Simulation summary

Calculations on Nb₄Rh₄Sn₃Sb [P4̄3m] (-0.5% biaxial strain in the (111) plane) with r2SCAN+SOC yield a density of states within about 0.4 eV of the Fermi level of 0.854 states/eV per atom, an energy relative to the unstrained cell of 0.787 meV/atom and a mean in-plane stress, positive in tension of -1.322 GPa.
Calculations on Ca₃MgO₄ [Cmmm] (-1.6% uniaxial strain along [001]) with r2SCAN meta-GGA yield a volume of 12.6 Å³ per atom.
Calculations on ZnTe (zinc telluride) [P6₄22] (+2.25% shear strain between [0001] and [1-100]) with DFT (PBEsol) yield an energy relative to the unstrained cell of 1.245 meV/atom and a shear stress of 0.706 GPa.
Calculations on ZrTaHf₂ [Fm3̄m] with DFT-LDA yield a volume of 19.5 Å³ per atom.
Calculations on Pb4SnS4Se [R3m] with r2SCAN meta-GGA yield a volume of 26.8 Å³ per atom.
With PET-OMAD-S+D3(BJ) (machine-learned potential), we obtain for SrZrAs₂O₈ [C2/m] (at 8 GPa) a volume of 12.7 Å³ per atom.
Calculations on Cu₂SnGeO₆ [Pmm2] with DFT (PBEsol) (remark: not the ground state) yield a largest spin moment on one atom of 0.680 μB.
Calculations on Na₂CuAs [Cmcm] with HSE06 hybrid DFT yield a volume of 21.2 Å³ per atom.
Calculations on Ta₃W₂Cu [P4/mmm] with HSEsol yield a lowest optical phonon at the zone centre (negative if imaginary) of 64.27 cm⁻¹.
With r2SCAN meta-GGA, we obtain for Li₂AgBiS₄ [I4̄2m] a mean electron effective mass of 0.39 electron masses.
With r2SCAN meta-GGA, we obtain for Zr₂NbB₆ [P6/mmm] a formation energy of -0.96 eV per atom.
Calculations on Cu₄Fe₂SiGeS₈ [Pm] with HSE06 hybrid DFT yield a mean distance from the Fe site to its 4 nearest neighbours of 2.374 Å.
With DFT (PBEsol), we obtain for rhombohedral potassium niobate (+1.5% shear strain between [11-20] and [1-100]) (remark: without LO-TO splitting) a highest zone-center phonon frequency of 569 cm⁻¹. In experiments on unstrained KNbO3 (R3m), the highest zone-centre phonon is 600 cm⁻¹ (A1(TO) frequency).
Calculations on Hf₃VP₄ [P3m1] with r2SCAN meta-GGA yield a density of states within about 0.2 eV of the Fermi level of 0.450 states/eV per atom and a spin polarisation near the Fermi level of 37.26 %.
With r2SCAN meta-GGA, we obtain for SnGeSi [P3̄m1] (+4.5% biaxial strain in the (0001) plane) a volume of 27.5 Å³ per atom.
With DFT (PBEsol), we obtain for CdCN₂ (cadmium cyanamide) [R3̄m] (-0.75% uniaxial strain along [11-20]) a volume of 13.0 Å³ per atom. When unstrained CdCN2 (R-3m) is measured, the volume is 13.10 Å³/atom (diffraction).
Calculations on YZrSb [P4/nmm] with HSE12s yield a calculated band gap of 0.00 eV.
With rSCAN, we obtain for LaFe₂Al [R3̄m] a calculated band gap of 0.00 eV.
Calculations on Pd₃Cd₂ [I4/mmm] with vdW-DF-C09 (remark: doubtful: it includes the strain energy of another functional's geometry) yield a formation energy of -0.35 eV per atom.
Calculations on TiRhCu [C2/c] (+4.5% biaxial strain in the (010) plane, other dimensions held) with DFT (PBEsol) yield a density of states within about 0.2 eV of the Fermi level of 0.553 states/eV per atom, an energy relative to the unstrained cell of 68.29 meV/atom and a mean in-plane stress, positive in tension of 15.88 GPa.
Calculations on TiRuAl [P-62m] with MACE-MPA-0 (machine-learned potential) yield a bulk modulus of 144 GPa.
With SOGGA11-X, we obtain for AgIn2SbS2 [I-4m2] a calculated band gap of 1.77 eV.
With TM, we obtain for Zr₆Cr₃Ir₂Pd [Cmmm] a density of states within about 0.4 eV of the Fermi level of 0.737 states/eV per atom, a spin polarisation near the Fermi level of -45.22 % and a largest spin moment on one atom of 1.638 μB.
With DFT (PBEsol), we obtain for SrLaO₄ [Cm] (+2.25% biaxial strain in the (100) plane) a lowest optical phonon at the zone centre (negative if imaginary) of 98.23 cm⁻¹.
With DFT (PBEsol), we obtain for KAl2NbO6 [R3] (remark: without LO-TO splitting) a highest zone-center phonon frequency of 764 cm⁻¹.
Calculations on MgZnSSe [P4̄m2] (+2% biaxial strain in the (001) plane) with r2SCAN+D4 yield a lowest optical phonon at the zone centre (negative if imaginary) of 59.37 cm⁻¹, a mean electronic relative permittivity of 4.902, a long-wavelength refractive index (mean over directions) of 2.214 and a birefringence (extraordinary less ordinary index) of -0.052.
With MS0, we obtain for H4PbNCl3 [R3] (at 8 GPa) a calculated band gap of 2.14 eV.
With DFT (PBEsol), we obtain for BaSr₃Cl₄F₄ [I4mm] (remark: doubtful) a hole mass (harmonic mean over directions) of 1.170 m_e.
With HSEsol, we obtain for CsKO [R3m] a calculated band gap of 1.85 eV.
Calculations on Sc₂Al₃N₅ [Imm2] with r2SCAN+SOC (remark: doubtful) yield a hole mass (harmonic mean over directions) of 4.358 m_e.
Calculations on MgZr₃ [I4/mmm] (+1.5% biaxial strain in the (001) plane, other dimensions held) with DFT-LDA (remark: doubtful) yield a mean Fermi velocity of 2.377 10⁵ m/s.
With HSE06 hybrid DFT, we obtain for LaAg₄In [Cmmm] a volume of 22.3 Å³ per atom.